Computed values

| formula | space group | case | expt. | functional | remark | calculated band-gap energy [eV] |
|---|---|---|---|---|---|---|
| tetragonal intermetallic YLu3Zn2In2 | I4mm | - | - | r²SCAN | - | 0.0 |
| orthorhombic Ag3SeF2 | Immm | - | - | r²SCAN+SOC | - | 0.0 |
| HgZn3STe3 | R3m | - | - | HISS | - | 0.9 |
| tetragonal Pb4Bi2O (lead bismuth oxide) | I4/mmm | - | - | HISS+SOC | - | 0.0 |
| cubic intermetallic ZrAuIn | F-43m | (111) plane strained biaxially by -1.5% | - | r²SCAN | - | 0.5 |
| hexagonal ScAl2N3 (scandium aluminum nitride) | P-6m2 | uniaxial [1-100] strain of -1.5% | - | AM05 | - | 2.3 |
| cubic intermetallic VFe3 | Pm-3m | [111] axis strained by +1%, remaining dimensions unchanged | - | SCAN | doubtful | 0.0 |
| hexagonal Sc2AsTe | P63/mmc | - | - | PBEsol | - | 0.0 |
| cubic intermetallic TiCu2 | Fd-3m | - | - | HSEsol | - | 0.0 |
| cubic KPF6 | Fm-3m | - | - | TPSSh | - | 8.9 |
| tetragonal BaO (barium oxide) | P42/mnm | - | BaO (Fm-3m): band gap = 3.8 eV | HISS+SOC | - | 3.4 |
| rhombohedral HgInPTe | R3m | - | - | PBEsol | - | 0.0 |
| rhombohedral NaAuICl | R3m | - | - | HSE06 | - | 3.6 |
| cubic BaTe (barium telluride) | Pm-3m | 3 GPa | - | r²SCANh | - | 1.5 |
| monoclinic ZrSe2S6 | C2/m | - | - | PBE0+SOC | - | 1.9 |
| antiperovskite Ba3SnO | Pm-3m | - | - | HLE17 | - | 0.0 |
| tetragonal Cs2MgI4 (cesium magnesium iodide) | I4/mmm | - | - | PBEsol | - | 2.7 |
| half-Heusler ScPdBi | F-43m | - | - | HSE06 | - | 0.4 |
| CuCdGaS3 | Cm | -3% biaxial strain in the (001) plane | - | HLE16 | - | 1.5 |
| trigonal LaSc2Al3N6 (lanthanum scandium aluminum nitride) | P3m1 | lattice parameters set to YSc2Al3N6 values | - | LDA | - | 0.0 |
| RbNa2H3 | Immm | +1.5% uniaxial strain along [001] | - | rSCAN | - | 3.5 |
| Sr2PbO4 | I4/mmm | - | Sr2PbO4 (orthorhombic Pbam): band gap = 1.75 eV (powder, 300 K, UV-Vis diffuse reflectance) | RS-DDH+SOC | - | 3.2 |
| monoclinic Sc3Bi2Se (scandium bismuth selenide) | C2/m | - | - | SCAN | - | 0.0 |
| trigonal Ni3Co4Ge2 (nickel cobalt germanide) | P-3m1 | - | - | HSE06 | - | 0.0 |